First-principles data

| crystal | space group | system | expt. | functional | remark | result |
|---|---|---|---|---|---|---|
| Mn2CoZnC | P4/mmm | - | - | PET-OMat-S (machine-learned potential) | - | E_form -0.1 eV atom⁻¹ |
| MoSn2S4Se2 | C2/m | +2% biaxial strain in the (001) plane | - | r2SCAN+rVV10 | - | cell length a 19.87 angstrom; lattice parameter b 3.667 angstrom; lattice constant c 5.759 angstrom; crystallographic density Dx 4.904 g cm⁻³; mean distance to the closest neighbouring atom 2.548 angstrom; smallest first-neighbour distance of selenium 2.614 angstrom |
| Nb3Cr5 | Im-3m | - | - | PET-OMat-S (machine-learned potential) | - | incompressibility 196 GPa |
| magnesite (MgCO3) | - | - | highest zone-centre phonon 1446 cm⁻¹ (single crystal, Raman) | DFT-PBEsol | without LO-TO splitting | highest optical phonon frequency at Γ 1448 cm^-1 |
| Li5HCl4 | I4/mmm | - | - | DFT-r2SCAN | - | volume per atom 15 Å³ per atom |
| SrPdO3 | P63/mmc | - | - | WC | - | calculated lowest direct band-gap energy E_dir 1.713 eV |
| Ti2VSSe5 | P3m1 | - | - | MS2 | - | magnetization M 0.1 μB/atom |
| La3Pt2CuIn3 | P-62m | - | - | DFT-PBEsol | - | density of states N(E) averaged over approximately EF ± 0.2 eV 0.618 states/eV per atom |
| stannite-type Cu2HgSnSe4 | - | - | band gap 0.17 eV (tetragonal) | DFT-HSE06 | - | calculated bandgap energy 0.3 eV |
| Rb2CaMgSb2 | I4mm | - | - | DFT-HSE06 | - | volume per atom 38 Å³ per atom |
| InGaP2 | P3m1 | -1.5% biaxial strain in the (0001) plane | - | GFN1-xTB (tight binding) | - | E_strained − E_unstrained 4.757 meV per atom; average in-plane stress (σxx + σyy)/2 (tensile > 0) -2.152 GPa |
| Ti4AuC2As | P-6m2 | - | - | PET-OMat-S (machine-learned potential) | without LO-TO splitting | highest optical phonon frequency at Γ 599 cm^-1 |
| ZrPdGa | P6_3/mmc | - | - | PET-OMat-S (machine-learned potential) | - | elastic stiffness coefficient c44 36.39 GPa; ν_VRH 0.323; longitudinal sound speed in the polycrystalline material 4.740 km s⁻¹; polycrystalline transverse sound velocity 2.422 km s⁻¹; Debye temperature ΘD from the average sound velocity 312.6 K |
| HfNb2N | P4/nmm | - | - | DFT-HSE06 | - | calculated bandgap energy 0.0 eV |
| V2ZrPd4Ge2Si2 | Immm | - | - | DFT-PBEsol | - | density of states N(E) averaged over approximately EF ± 0.4 eV 0.738 states/eV per atom; electron spin polarization in an energy window around EF 19.47 %; maximum spin magnetic moment on a single atom 1.192 μB |
| Ni4Co2AuIn3 | Pm | +1.5% biaxial strain in the (001) plane | - | vdW-DF-cx | - | magnetization M 0.4 μB/atom |
| CrWP8 | C2 | - | - | PET-OMat-S (machine-learned potential) | - | lowest zone-centre optic mode frequency (negative when imaginary) 121.5 cm^-1 |
| CuGa3 | Cmmm | - | - | r2SCAN-L | doubtful: it includes the strain energy of another functional's geometry | E_form 0.1 eV atom⁻¹ |
| Zn7S5Se2 | C2/m | - | - | DFT-PBEsol | - | density of states N(E) averaged over approximately EF ± 0.4 eV 0.211 states/eV per atom |
| Zr4CuIn3 | P4/mmm | - | - | rVV10 | - | calculated bandgap energy 0.0 eV |
| RuAg7 | I4/mmm | - | - | DFT-r2SCAN | - | incompressibility 110 GPa |
| ZnO | P3m1 | - | ZnO (wurtzite, P63mc): refractive index 2 (300 K) | DFT-HSE06 | - | strong-absorption onset (α = 10 μm⁻¹) 3.085 eV; power reflection coefficient at 589 nm 11.90 %; n at 589 nm 2.053; extinction coefficient κ (λ = 589 nm) 0.000; n at 193 nm 1.887; extinction coefficient κ (λ = 193 nm) 0.331 |
| In4BPAs4 | Imm2 | - | - | vdW-DF2 | - | volume per atom 28 Å³ per atom |
| CH7N3O3 | P2_1/c | - | - | RS-DDH | - | calculated bandgap energy 7.8 eV |
| CO2 | Pa-3 | - | - | DFT (LDA) | doubtful: it includes the strain energy of another functional's geometry | E_form -1.4 eV atom⁻¹ |
| coesite (SiO2) | - | +1.6% biaxial strain in the (010) plane | SiO2 (amorphous): electron mass 0.5 m_e (film, tunnelling effective mass, thermally grown thin oxide, Fowler-Nordheim tunnelling) | DFT-PBEsol | - | conduction-band effective mass 0.47 m_e |
| La5AgS8 | I-4 | +1.6% biaxial strain in the (100) plane | - | DFT-r2SCAN | - | volume per atom 24 Å³ per atom |
| B19 MoIr | Pmma | - | - | PET-OMAD-S (machine-learned potential) | - | E_form -0.3 eV atom⁻¹ |
| Ti2SnS3Se3 | P3m1 | -1.5% uniaxial strain along [1-100], other dimensions held | - | rev-vdW-DF2 | - | calculated bandgap energy 0.0 eV |
| Y2CS | R-3m | - | - | DFT-r2SCAN | - | volume per atom 19 Å³ per atom |
| ZrMnO4 | P2_1/c | at 3 GPa | - | DFT-HSE06 | - | calculated bandgap energy 2.4 eV |
| C7H4BrNO | P2_1 | at 4 GPa | C7H4BrNO (P21) at ambient pressure: volume 11.71 Å³/atom (100 K, diffraction) | r2SCAN+D3(BJ)-ATM | - | volume per atom 10 Å³ per atom |